Compound & Space group & System & Theory & Remark & Result & observed \\
\hline
W3VC4 & Amm2, No. 38 & - & DFT (r2SCAN) & - & volume 10.1 Å³/atom & - \\
BeZn4SeTe4 & Imm2, No. 44 & +1.5% biaxial strain in the (100) plane, other dimensions held & DFT-PBEsol & doubtful & mean electronic relative permittivity 8.519; long-wavelength refractive index (mean over directions) 2.919 & - \\
VWRuC & P-6m2, No. 187 & - & DFT-PBEsol & without LO-TO splitting & top optical phonon 718 cm-1 & - \\
ScGe & Pnma, No. 62 & - & SevenNet-l3i5 (machine-learned potential) & - & volume 19.3 Å³/atom & - \\
CuIn3P2Te2 & P-4m2, No. 115 & - & hybrid DFT (HSE06) & - & calculated band gap 0.83 eV & - \\
NbIrZn & P-6m2 & - & vdW-DF3-opt1 & - & energy of formation -0.37 eV/atom & - \\
AgYSn2 & P4/mmm, No. 123 & on the lattice of MgYSn2 & DFT-PBEsol & without LO-TO splitting & top optical phonon 175 cm-1 & - \\
Co2C & Pnnm & -2.25% biaxial strain in the (001) plane & DFT (r2SCAN) & without LO-TO splitting & top optical phonon 740 cm-1 & - \\
Zr3V3C5N & P4/mmm, No. 123 & - & PBEsol+DMFT & - & largest lasting moment of a d shell in the paramagnet 1.294 μB; largest instantaneous moment of a d shell 2.038 μB; mass enhancement of the quasiparticles 2.244 & - \\
VNbWC3 & I4mm, No. 107 & - & DFT (r2SCAN) & - & calculated band gap 0.00 eV & - \\
TiMo2TaSi4 & Pmm2, No. 25 & +3% uniaxial strain along [010], other dimensions held & DFT (r2SCAN) & - & density of states within about 0.2 eV of the Fermi level 0.435 states/eV per atom; energy relative to the unstrained cell 14.66 meV/atom; uniaxial stress, positive in tension 10.14 GPa & - \\
Hf2Mo & P-3m1 & - & PBEsol+DMFT & - & largest lasting moment of a d shell in the paramagnet 0.108 μB; largest instantaneous moment of a d shell 1.764 μB; mass enhancement of the quasiparticles 1.044 & - \\
MgHg3S2Se2 & R-3m, No. 166 & - & hybrid DFT (HSE06) & - & density of states within about 0.2 eV of the Fermi level 0.247 states/eV per atom & - \\
MoIrPt8 & P4/m, No. 83 & - & DFT (r2SCAN) & - & energy of formation -0.14 eV/atom & - \\
AlVO4 & F-43m, No. 216 & - & BLYP & - & mean electron mass 3.57 m_e & - \\
Cs2TlTaSe4 & I-42m, No. 121 & - & TM & doubtful & hole mass (harmonic mean over directions) 1.391 m_e & - \\
TiSiO4 & Cmmm, No. 65 & on the lattice of SnSiO4 & DFT (LDA) & - & calculated band gap 0.98 eV & - \\
HfSiO4 & P-421m, No. 113 & - & DFT-PBEsol & doubtful: two programs disagree under PBEsol & mean lattice thermal conductivity at 300 K 5.517 W/(m K); lattice thermal conductivity across the c axis at 300 K 5.801 W/(m K); lattice thermal conductivity along the c axis at 300 K 4.948 W/(m K); mean lattice thermal conductivity at 300 K with a single isotope of each element 5.529 W/(m K) & HfSiO4 (I41/amd): thermal conductivity 13.3 W/(m K) (polycrystal, 97.6% dense, 303 K, laser flash and hot disk), thermal conductivity 11 W/(m K) (polycrystal, 295 K) \\
CaP3 & C2/m, No. 12 & - & DFT-PBEsol & - & volume 19.7 Å³/atom & - \\
KAsF6 & R-3 & -1.5% uniaxial strain along [0001] & DFT-PBEsol & - & static permittivity 7.1 & - \\
BaAs2InS4 & I222, No. 23 & on the lattice of BaAu2InS4 & hybrid DFT (HSE06) & - & calculated band gap 0.00 eV & - \\
AuSn2 & Fm-3m, No. 225 & - & RPA@r2SCAN & - & energy of formation -0.03 eV/atom & AuSn2 (Pbca): formation enthalpy -10.14 kcal/mol (298.15 K) \\
Cd6TeS4Se & Cm & - & SevenNet-0 (machine-learned potential) & - & transverse speed of sound in a polycrystal 1.603 km/s; elastic Debye temperature 176.7 K & - \\
NaSbOCl4 & C2/m & - & r2SCAN+D3(BJ) & - & volume 22.4 Å³/atom & - \\
Tl3SO4F & P-43m, No. 215 & on the lattice of Cs3SO4F & DFT (r2SCAN) & - & calculated band gap 2.59 eV & - \\
LuSeO3F & P21/m & on the lattice of InSeO3F & HSE06+BSE & doubtful & binding energy of the lowest direct exciton 1.166 eV; energy of the lowest bright exciton 4.212 eV; refractive index at 589 nm with excitons 1.851 & - \\
SnGe5P6 & Cm & at 6 GPa & HSE06+D3(BJ) & - & density of states within about 0.4 eV of the Fermi level 0.074 states/eV per atom & - \\
SrAs2S4 & P1, No. 1 & - & DFT (r2SCAN) & - & volume 26.4 Å³/atom & - \\
ordered CdS0.8Se0.2 & R3m, No. 160 & at 8 GPa & Stillinger-Weber (force field) & - & volume 22.6 Å³/atom & - \\
Ge3Sb4 & Fd-3m, No. 227 & - & PET-OMat-S (machine-learned potential) & - & energy of formation 0.28 eV/atom & - \\
YRu2GeSi & I4mm, No. 107 & - & DFT (r2SCAN) & - & resistivity times mean free path, ρλ (along c) 10.47 10⁻¹⁶ Ω m² & - \\
CoPdAg2In & P3m1, No. 156 & +1.6% biaxial strain in the (0001) plane & DFT (r2SCAN) & - & lattice constant a 4.354 Å; lattice constant c 5.648 Å; density 8.881 g/cm³; mean distance to the nearest neighbour 2.700 Å; shortest distance from In to its first shell of neighbours 2.808 Å; longest distance from In to its first shell of neighbours 3.179 Å & - \\